DFT results

compound & symmetry & system & theory & result & experiment \\
\hline
Ag3AlF8 & C222 & - & DFT-r2SCAN & ΔHf -2.08 eV/atom & - \\
Fe3CoCr8O16 & P-4m2 & - & DFT-r2SCAN & total magnetic moment per atom 0.32 μB per atom & - \\
FeRh2Zn & P4/mmm & - & DFT-PBEsol & total magnetic moment per atom 1.12 μB per atom & - \\
W2MoGe2Si4 & Fmm2 & +3% shear strain between [001] and [100] & DFT (LDA) & near-Fermi-level density of states (DOS, window half-width ≈ 0.2 eV) 0.141 states/eV per atom & - \\
CaNiO & P4_2/mmc & on the lattice of CaNiN & DFT (LDA) & bulk modulus K 115 GPa & - \\
cadmium aluminum selenide & I-4 & on the lattice of CdAl2S4 & HSE06@PBE & calculated VBM–CBM gap 3.28 eV & unstrained CdAl2Se4 (I-4): band gap 2.95 eV (single crystal, 295 K, transmittance and reflectance) \\
CrPd4Au3 & I4/mmm & spins ferromagnetic & r2SCAN-L & near-Fermi-level density of states (DOS, window half-width ≈ 0.4 eV) 0.746 states/eV per atom; spin polarization around the Fermi energy 42.00 %; highest spin magnetic moment among all atomic sites 3.408 Bohr magnetons & - \\
V2SnPt2Se10 & Cm & - & r2SCAN+D3(BJ) & ΔHf -0.58 eV/atom & - \\